formula & space group & system & theory & computed band gap [eV] & measured \\
\hline
dibismuth triselenide & - & free-standing 2D crystal, double layer, interlayer rotation 180°, Se–Se eclipsed across the interface & PBE+D3 & 0.7 & - \\
InTe & - & sheet, two layers, turned 180°, Te over Te & HSE & 1.9 & - \\
SrSeS & Cmme & superlattice with 2/2 periodicity & HSE06@PBE & 1.9 & - \\
PtSe2 & - & sheet, two layers, turned 180°, Se over a deeper Se & HSE & 1.0 & - \\
HfSTe & - & sheet, two layers, parallel, S over a hollow & GGA-PBE & 0.0 & - \\
Sn2Ge2S4Se3Te & P3m1 & 4 + 4 superlattice & DFT-LDA & 0.0 & - \\
Zn2GeSe2S2 & Fmm2 & superlattice with 1/1 periodicity & HSE06@PBE & 2.8 & - \\
copper & Fm-3m & - & AM05 & 0.0 & band gap = 0 eV (a metal, no gap) \\
Na2TaNbO6 & R3 & - & HSE06@PBE & 4.6 & - \\
zirconium disulphide & - & free-standing 2D crystal, parallel-stacked bilayer with S directly above non-interfacial S & HSEsol & 1.7 & - \\
titanium chromium cobalt antimonide (TiCrCo2Sb2) & R3m & - & DFT-LDA & 0.0 & - \\
InSe & - & sheet, two layers, turned 180°, Se over Se & PBE+D3(BJ) & 1.2 & - \\
SnSe2 & - & sheet & DFT-LDA & 0.7 & - \\
Ga2Al2Se3S3 & P1 & superlattice with 1/1 periodicity & r2SCAN+rVV10 & 2.1 & - \\
MoSTe & - & free-standing 2D crystal, bilayer, parallel stacking, Te over S & DFT-LDA & 0.0 & - \\
Cs2SnGeI4Br2 & Pmmm & 1 + 1 superlattice & HSE06@PBE & 1.4 & - \\
lead monoselenide & - & free-standing 2D crystal, bilayer, one layer rotated by 180°, Pb at the hollow site & r²SCAN & 0.5 & - \\
molybdenum(IV) selenide & - & free-standing 2D crystal, bilayer, one layer rotated by 180°, Se at the hollow site & vdW-DF & 1.2 & - \\
lithium magnesium arsenide (LiMgAs) & P4/nmm & - & HSE & 0.0 & - \\
Mn2Co2SbAs & P-4m2 & superlattice with 2/2 periodicity & optB86b-vdW & 0.0 & - \\
Ti2InN MAX phase & - & - & DFT-LDA & 0.0 & band gap = 0 eV (Cr2AlC type, a metal, no gap) \\
Ga4PAs2Sb & Amm2 & - & WC & 0.0 & - \\
MnPtPdNi & Pmmm & - & GGA-PBEsol & 0.0 & - \\
gallium aluminum nitride (GaAlN2) & Pmn21 & - & GW (G0W0 from PBE) & 4.1 & - \\